{"formula": "Cs4SSe", "sg": "P4/mmm", "xc": "evGW@r2SCAN", "computed band gap [eV]": 3.9}
{"formula": "Cd5Ag", "sg": "P-6m2", "xc": "DFT (PBEsol)", "computed band gap [eV]": 0.0}
{"formula": "half-Heusler ErPtBi", "case": "+1% biaxial strain in the (001) plane", "xc": "hybrid DFT (HSE06)", "computed band gap [eV]": 0.0}
{"formula": "Bi6WO12", "sg": "R-3", "case": "+3% shear strain between [1-100] and [11-20]", "xc": "DFT (r2SCAN)", "computed band gap [eV]": 2.7}
{"formula": "γ-TiCu", "case": "+1.5% biaxial strain in the (110) plane", "xc": "DFT-LDA", "computed band gap [eV]": 0.0}
{"formula": "Ru2PtNi", "sg": "Cmmm", "case": "+2.4% biaxial strain in the (100) plane, other dimensions held", "xc": "vdW-DF3-opt2", "computed band gap [eV]": 0.0}
{"formula": "δ1-molybdenum mononitride", "case": "+2.25% shear strain between [1-100] and [11-20]", "xc": "hybrid DFT (HSE06)", "computed band gap [eV]": 0.0, "experimental value": "unstrained MoN (P63mc): band gap 0 eV (a metal, no gap)"}
{"formula": "Sc2LaAl9", "sg": "R-3m", "xc": "DFT-LDA", "computed band gap [eV]": 0.0}
{"formula": "CsAgF5", "sg": "C2/m", "xc": "DFT (PBEsol)", "computed band gap [eV]": 0.0}
{"formula": "Sc2RuAl", "sg": "P4/mmm", "case": "at 1.5 GPa", "xc": "AM05", "computed band gap [eV]": 0.0}
{"formula": "Ca2Ni", "sg": "I4/mcm", "xc": "PBEsol+DMFT", "computed band gap [eV]": 0.0}
{"formula": "YAgTeSe", "sg": "Cmm2", "xc": "hybrid DFT (HSE06)", "computed band gap [eV]": 1.4}
{"formula": "PdPtGe", "sg": "F-43m", "xc": "hybrid DFT (HSE06)", "computed band gap [eV]": 0.0}
{"formula": "rocksalt zinc oxide", "case": "-1% uniaxial strain along [001]", "xc": "DFT (r2SCAN)", "computed band gap [eV]": 1.5, "experimental value": "ZnO (phase not stated): band gap 3.4 eV (intrinsic, undoped)"}
{"formula": "SrAg2Sn3", "sg": "P6/mmm", "xc": "HSEsol", "computed band gap [eV]": 0.0}
{"formula": "CsAgC2", "sg": "P42/mmc", "xc": "hybrid DFT (HSE06)", "computed band gap [eV]": 3.5}
{"formula": "MoW3O12", "sg": "P1", "xc": "HISS", "computed band gap [eV]": 3.5}
{"formula": "Ti2Mo2Se5Te3", "sg": "P3m1", "xc": "DFT-LDA", "computed band gap [eV]": 0.0}
{"formula": "InAlN2", "sg": "I-42d", "xc": "hybrid DFT (HSE06)", "computed band gap [eV]": 2.5, "experimental value": "Al0.5In0.5N (alloy, wurtzite, P63mc): optical gap 2.56 eV (film, sputtered on sapphire, degenerate n-type 10^20-10^21 cm-3, Burstein-Moss shifted)"}
{"formula": "MgAlB4", "sg": "P6/mmm", "case": "2 + 2 superlattice", "xc": "DFT (r2SCAN)", "computed band gap [eV]": 0.0, "experimental value": "MgAlB4 (phase not stated): band gap 0 eV (a metal, no gap)"}
{"formula": "Ir2CoNiGe8", "sg": "I4/mmm", "xc": "DFT (PBEsol)", "computed band gap [eV]": 0.0}
{"formula": "In3Ga5P2As6", "sg": "R3m", "case": "+1.6% biaxial strain in the (0001) plane", "xc": "DFT (PBEsol)", "computed band gap [eV]": 0.0}
{"formula": "Au2In2SeS3", "sg": "Cm", "xc": "hybrid DFT (HSE06)", "computed band gap [eV]": 2.8}
{"formula": "AuCuInGaTe2Se2", "sg": "P1", "xc": "hybrid DFT (HSE06)", "remark": "doubtful: this method may have relaxed the cell to another structure than the given one", "computed band gap [eV]": 0.7}